DFT results

rhombohedral Mn₂AsBr (R3̄m) was studied in r²SCAN+U+rVV10, where its maximum magnetic moment on an individual atom equals 4.24 Bohr magnetons, its μ0M equals 0.00 T and its magnetic energy difference ΔE = E_other − EFM (lowest-energy other order) equals -226.1 meV per magnetic atom.
monoclinic Mn₂PdO₄ (P2₁/c) was studied in r²SCAN+rVV10, where its maximum magnetic moment on an individual atom equals 3.25 Bohr magnetons, its μ0M equals 0.00 T and its magnetic energy difference ΔE = E_other − EFM (lowest-energy other order) equals -38 meV per magnetic atom.
Within r²SCAN, cubic TlNpO₃ (Pm3̄m) is found to have a maximum magnetic moment on an individual atom of 1.84 Bohr magnetons and a μ0M of 0.00 T.
hexagonal BaOs₂O₆ (P6₃/mcm) was studied in r²SCAN, where its maximum magnetic moment on an individual atom equals 1.16 Bohr magnetons, its μ0M equals 0.00 T and its magnetic energy difference ΔE = E_other − EFM (lowest-energy other order) equals -284 meV per magnetic atom.
rhombohedral CaMnTc₂O₆ (R3) was studied in r²SCAN+U, where its maximum magnetic moment on an individual atom equals 4.19 Bohr magnetons, its μ0M equals 0.51 T and its magnetic energy difference ΔE = E_other − EFM (lowest-energy other order) equals -182 meV per magnetic atom.
tetragonal Li₂MnN₂ (I4̄2d) was studied in r²SCAN, where its maximum magnetic moment on an individual atom equals 2.47 Bohr magnetons, its μ0M equals 0.00 T, its absolute DOS spin polarization at EF equals 0.0 % and its magnetic energy difference ΔE = E_other − EFM (lowest-energy other order) equals -77.9 meV per magnetic atom.
Within r²SCAN, orthorhombic BaMnBiSb (Imm2) is found to have a maximum magnetic moment on an individual atom of 4.23 Bohr magnetons, a μ0M of 0.00 T, an absolute DOS spin polarization at EF of 0.0 % and a magnetic energy difference ΔE = E_other − EFM (lowest-energy other order) of -289 meV per magnetic atom.
Within r²SCAN+rVV10, 1T-MnO2 (P-3m1) is found to have a maximum magnetic moment on an individual atom of 2.53 Bohr magnetons, a μ0M of 0.00 T and a magnetic energy difference ΔE = E_other − EFM (lowest-energy other order) of -0.6 meV per magnetic atom. Measurements on MnO2 (rutile, P42/mnm) find an ordered moment of 2.34 μB (for Mn, neutron scattering).
Within r²SCAN, orthorhombic Mn₂C (Pnnm) is found to have a maximum magnetic moment on an individual atom of 2.55 Bohr magnetons, a μ0M of 1.95 T, an absolute DOS spin polarization at EF of 13 % and a magnetic energy difference ΔE = E_other − EFM (lowest-energy other order) of 75.1 meV per magnetic atom.
tetragonal LiPb₂GdS₄ (I4/mmm) was studied in r²SCAN, where its maximum magnetic moment on an individual atom equals 6.98 Bohr magnetons, its μ0M equals 0.00 T and its magnetic energy difference ΔE = E_other − EFM (lowest-energy other order) equals -3 meV per magnetic atom.
tetragonal SmMgSn (P4/nmm) was studied in r²SCAN (remark: 4f moments left out), where its maximum magnetic moment on an individual atom equals 0.27 Bohr magnetons, its μ0M equals 0.11 T, its absolute DOS spin polarization at EF equals 36 % and its magnetic energy difference ΔE = E_other − EFM (lowest-energy other order) equals 10.5 meV per magnetic atom.
monoclinic Na₂RuNbO₆ (P2₁/c) was studied in r²SCAN+rVV10, where its maximum magnetic moment on an individual atom equals 1.34 Bohr magnetons, its μ0M equals 0.00 T and its magnetic energy difference ΔE = E_other − EFM (lowest-energy other order) equals -186 meV per magnetic atom.
trigonal CaCu₂F₉ (P321) was studied in r²SCAN, where its maximum magnetic moment on an individual atom equals 0.86 Bohr magnetons and its μ0M equals 0.00 T.
Within r²SCAN, triclinic La₂CrTcO₈ (P1̄) is found to have a maximum magnetic moment on an individual atom of 1.99 Bohr magnetons, a μ0M of 0.00 T and a magnetic energy difference ΔE = E_other − EFM (lowest-energy other order) of -60 meV per magnetic atom.
Within r²SCAN+U, KFePdF6 (P4/nmm) is found to have a maximum magnetic moment on an individual atom of 3.95 Bohr magnetons and a μ0M of 0.26 T.
cubic Cs₃Mn₂O₅ (I2₁3) was studied in r²SCAN+U, where its maximum magnetic moment on an individual atom equals 2.86 Bohr magnetons, its μ0M equals 0.36 T, its absolute DOS spin polarization at EF equals 100 % and its magnetic energy difference ΔE = E_other − EFM (lowest-energy other order) equals 8 meV per magnetic atom.
Within r²SCAN, tetragonal LiMnNiSi (P4/nmm) is found to have a maximum magnetic moment on an individual atom of 3.78 Bohr magnetons, a μ0M of 0.98 T, an absolute DOS spin polarization at EF of 0.0 % and a magnetic energy difference ΔE = E_other − EFM (lowest-energy other order) of 74 meV per magnetic atom.
orthorhombic Gd₈C₈Br₃ (Pmm2) was studied in r²SCAN (remark: the magnetic order is undecided), where its maximum magnetic moment on an individual atom equals 6.91 Bohr magnetons, its μ0M equals 0.00 T, its absolute DOS spin polarization at EF equals 0.0 % and its magnetic energy difference ΔE = E_other − EFM (lowest-energy other order) equals -15 meV per magnetic atom.
hexagonal KAuBi (P6₃/mmc) was studied in HSE, where its maximum magnetic moment on an individual atom equals 0.12 Bohr magnetons and its μ0M equals 0.05 T.
tetragonal Ba₂FeWO₆ (P4mm) was studied in HSE, where its maximum magnetic moment on an individual atom equals 3.37 Bohr magnetons, its μ0M equals 0.00 T and its magnetic energy difference ΔE = E_other − EFM (lowest-energy other order) equals -89 meV per magnetic atom. In the lab, Ba2FeWO6 (I4/m) shows an ordered moment of 3.49 μB (for Fe, 10 K, neutron powder diffraction).
cubic BaSrCrRuO₆ (F4̄3m) was studied in r²SCAN, where its maximum magnetic moment on an individual atom equals 2.19 Bohr magnetons, its μ0M equals 0.00 T and its magnetic energy difference ΔE = E_other − EFM (lowest-energy other order) equals -304 meV per magnetic atom.
Within r²SCAN+U, tetragonal sodium cobalt oxide (I4̄2d) is found to have a maximum magnetic moment on an individual atom of 2.77 Bohr magnetons, a μ0M of 0.00 T and a magnetic energy difference ΔE = E_other − EFM (lowest-energy other order) of -266 meV per magnetic atom.
Within r²SCAN, monoclinic Li₃Fe₅O₉ (P2₁) is found to have a maximum magnetic moment on an individual atom of 3.55 Bohr magnetons, a μ0M of 0.00 T and a magnetic energy difference ΔE = E_other − EFM (lowest-energy other order) of -405 meV per magnetic atom.
Within GGA-PBE, hexagonal Ce₂Ir₆B₃ (P6̄m2) is found to have a maximum magnetic moment on an individual atom of 0.55 Bohr magnetons, a μ0M of 0.09 T, an absolute DOS spin polarization at EF of 31 % and a magnetic energy difference ΔE = E_other − EFM (lowest-energy other order) of 10 meV per magnetic atom.
orthorhombic YFeCo (Imma) was studied in GGA-PBEsol, where its maximum magnetic moment on an individual atom equals 2.10 Bohr magnetons, its μ0M equals 0.71 T, its absolute DOS spin polarization at EF equals 47 % and its magnetic energy difference ΔE = E_other − EFM (lowest-energy other order) equals 31 meV per magnetic atom.
rhombohedral Ni₃MnCl₈ (R3̄m) was studied in r²SCAN+U (remark: the magnetic order is undecided), where its maximum magnetic moment on an individual atom equals 4.49 Bohr magnetons, its μ0M equals 0.00 T and its magnetic energy difference ΔE = E_other − EFM (lowest-energy other order) equals 0.0 meV per magnetic atom.
orthorhombic Li₃CrH₂O₂ (Cmmm) was studied in PBE0, where its maximum magnetic moment on an individual atom equals 2.22 Bohr magnetons, its μ0M equals 0.00 T and its magnetic energy difference ΔE = E_other − EFM (lowest-energy other order) equals -37 meV per magnetic atom.
1T-ferrous iodide was studied in r²SCAN+U+rVV10, where its maximum magnetic moment on an individual atom equals 3.65 Bohr magnetons, its μ0M equals 0.00 T and its magnetic energy difference ΔE = E_other − EFM (lowest-energy other order) equals -2 meV per magnetic atom. In experiments on it, the ordered moment is 3.7 μB (for Fe).
Within r²SCAN, U3GeN4 (P4/mmm) (remark: the magnetic order is undecided) is found to have a maximum magnetic moment on an individual atom of 1.10 Bohr magnetons, a μ0M of 0.00 T, an absolute DOS spin polarization at EF of 0.0 % and a magnetic energy difference ΔE = E_other − EFM (lowest-energy other order) of -4 meV per magnetic atom.
tetragonal NaV₂F₆ (P4₂nm) was studied in r²SCAN+U, where its maximum magnetic moment on an individual atom equals 2.11 Bohr magnetons, its μ0M equals 0.52 T and its magnetic energy difference ΔE = E_other − EFM (lowest-energy other order) equals 11.1 meV per magnetic atom.
Within GGA-PBE, monoclinic NaHf₂VF₁₁ (C2/m) is found to have a maximum magnetic moment on an individual atom of 2.23 Bohr magnetons, a μ0M of 0.00 T and a magnetic energy difference ΔE = E_other − EFM (lowest-energy other order) of -2 meV per magnetic atom.
Within r²SCAN, Rh2CoSb (I4/mmm) is found to have a maximum magnetic moment on an individual atom of 1.98 Bohr magnetons, a μ0M of 0.44 T, an absolute DOS spin polarization at EF of 5 % and a magnetic energy difference ΔE = E_other − EFM (lowest-energy other order) of 85 meV per magnetic atom. When it is measured, the ordered moment is 1.95 μB (single crystal, for Co, 25 K, XMCD sum rules) and the saturation moment per atom is 0.65 μB (tetragonal D0_22 Heusler, single crystal, 2 K, magnetometry).